{"formula": "ordered NiSi0.75Ge0.25", "sg": "Pm", "xc": "PET-MAD-S 1.6 (machine-learned potential)", "volume [Å³ per atom]": 12.3}
{"formula": "B3AlP4", "sg": "P-4m2", "xc": "MACE-MPA-0 (machine-learned potential)", "volume [Å³ per atom]": 13.4}
{"formula": "AlBN2", "sg": "Cm", "case": "+0.5% biaxial strain in the (001) plane", "xc": "PW91", "calculated energy band gap [eV]": 2.30}
{"formula": "L10 PdNi", "sg": "P4/mmm", "xc": "PBEsol", "longitudinal wave speed c_L in a polycrystal [km s⁻¹]": 5.400, "polycrystalline transverse sound velocity [km s⁻¹]": 2.732, "θ_D from the mean sound velocity [K]": 392.0}
{"formula": "Ag3Cd", "sg": "P6_3/mmc", "case": "+1.5% uniaxial strain along [0001], other dimensions held", "xc": "MACE-MPA-0 (machine-learned potential)", "strain-induced change in total energy [meV atom⁻¹]": 1.484, "applied uniaxial stress (σ > 0 for tension) [GPa]": 1.662}
{"formula": "MgZnPI", "sg": "P3m1", "case": "-0.8% biaxial strain in the (0001) plane", "xc": "HSE06", "calculated E_g (direct) [eV]": 1.759}
{"formula": "CoAgCu2", "sg": "R-3m", "xc": "PET-OMat-S (machine-learned potential)", "volume [Å³ per atom]": 13.2}
{"formula": "TiNbAlC", "sg": "P6_3mc", "xc": "r²SCAN", "volume [Å³ per atom]": 14.2}
{"formula": "La4AgVO8", "sg": "Cmmm", "xc": "PBE+U", "a-axis lattice constant [angstrom]": 5.709, "b [angstrom]": 12.49, "length of lattice vector c [angstrom]": 5.972}
{"formula": "MnS (manganese monosulfide)", "sg": "P6_3/mmc", "case": "at 20 GPa", "xc": "HSE06", "largest atomic spin magnetic moment [μ_B]": 3.631, "expt.": "MnS (α, Fm-3m) at ambient pressure: ordered moment = 5 μB (for Mn, low temperature, neutron diffraction)"}
{"formula": "PtCu3", "sg": "Pm-3m", "xc": "LAK", "volume [Å³ per atom]": 13.2}
{"formula": "CdZnIn4O8", "sg": "F-43m", "xc": "MACE-MPA-0 (machine-learned potential)", "longitudinal wave speed c_L in a polycrystal [km s⁻¹]": 5.476, "polycrystalline transverse sound velocity [km s⁻¹]": 2.747, "θ_D from the mean sound velocity [K]": 381.9}
{"formula": "InGaAl2P4", "sg": "Pm", "case": "-0.75% uniaxial strain along [010]", "xc": "r²SCAN", "d_max from P to its first coordination shell [angstrom]": 2.550, "average lateral strain [%]": 0.177}
{"formula": "Ca3SiO", "sg": "Imma", "case": "-1% biaxial strain in the (001) plane", "xc": "PET-OMAD-S (machine-learned potential)", "strain-induced change in total energy [meV atom⁻¹]": 1.815, "average of the two in-plane principal stresses (tension taken as positive) [GPa]": -1.465}
{"formula": "NiCuZn2", "sg": "Pmmm", "case": "-1.2% biaxial strain in the (010) plane", "xc": "PBEsol", "density of electronic states g(E) within roughly 0.2 eV on either side of the Fermi level [states/eV per atom]": 0.420, "mean carrier speed at the Fermi energy [10⁵ m/s]": 6.418}
{"formula": "Mo3Mn2FeB", "sg": "Fd-3m", "xc": "PBE", "a-axis lattice constant [angstrom]": 11.18}
{"formula": "Nb3P", "sg": "I-42m", "xc": "r²SCAN", "volume [Å³ per atom]": 16.5}
{"formula": "RhCo", "sg": "P-6m2", "case": "+3% biaxial strain in the (0001) plane", "xc": "MS2", "density of electronic states g(E) within roughly 0.2 eV on either side of the Fermi level [states/eV per atom]": 0.907, "mean carrier speed at the Fermi energy [10⁵ m/s]": 3.843, "spin polarisation in the vicinity of the Fermi level [%]": -37.40, "largest atomic spin magnetic moment [μ_B]": 2.096}
{"formula": "PHF2", "sg": "P2_12_12_1", "case": "+2% biaxial strain in the (001) plane", "xc": "r2SCAN+D3(BJ)", "volume [Å³ per atom]": 12.6}
{"formula": "PbZrO3", "sg": "P4mm", "xc": "PBE", "volume [Å³ per atom]": 15.0, "expt.": "PbZrO3 (Pbam): volume = 14.25 Å³/atom (300 K, diffraction)"}
{"formula": "RbBr", "sg": "Pm-3m", "xc": "HSE06@PBE", "calculated E_g (direct) [eV]": 5.816, "expt.": "RbBr (rocksalt, Fm-3m): band gap = 7.4 eV"}
{"formula": "RbLiCd2Cl6", "sg": "P4/mmm", "case": "at 3 GPa", "xc": "BLYP", "calculated energy band gap [eV]": 1.93}
{"formula": "Ba3Ti2SnO9", "sg": "Amm2", "xc": "PBE0", "calculated energy band gap [eV]": 4.58}
{"formula": "ordered W0.25Mo0.75Se2", "sg": "P-6m2", "xc": "PBE+D3(BJ)", "volume [Å³ per atom]": 19.8}
{"formula": "SrTiO3", "sg": "P63/mmc", "case": "+2% uniaxial strain along [1-100], other dimensions held", "xc": "PBEsol", "electron effective mass [mₑ]": 0.67, "expt.": "SrTiO3 (Pm-3m): electron mass = 1.5 mₑ (a cyclotron mass, at a low temperature, by quantum oscillations, on electron-doped single crystals)"}
{"formula": "Nb2WMo3", "sg": "Cmm2", "xc": "SevenNet-l3i5 (machine-learned potential)", "bulk modulus B_0 [GPa]": 242}
{"formula": "KLiCu2Te2", "sg": "P-3m1", "xc": "PBEsol", "volume [Å³ per atom]": 22.5}
{"formula": "TaCo", "sg": "Pm-3m", "xc": "r²SCAN", "remark": "not the ground state", "total magnetic moment per atom [μ_B/atom]": 0.92}
{"formula": "LiPt2", "sg": "Fd-3m", "xc": "r²SCAN", "volume [Å³ per atom]": 16.7, "expt.": "volume = 18.29 Å³/atom (diffraction)"}
{"formula": "IrRu3Si4", "sg": "Pm", "xc": "PBEsol", "density of electronic states g(E) within roughly 0.2 eV on either side of the Fermi level [states/eV per atom]": 0.510}
{"formula": "GeSb2SeTe3", "case": "freestanding sheet, -0.5% biaxial strain in its plane", "xc": "PET-OMat-S (machine-learned potential)", "strain-induced change in total energy [meV atom⁻¹]": 0.225, "average in-plane stress σ_2D (+ tensile, − compressive) [N/m]": -0.320}
{"formula": "SbGaP2", "sg": "P3m1", "xc": "rSCAN", "remark": "doubtful: it includes the strain energy of another functional's geometry", "formation energy from the elements [eV/atom]": -0.01}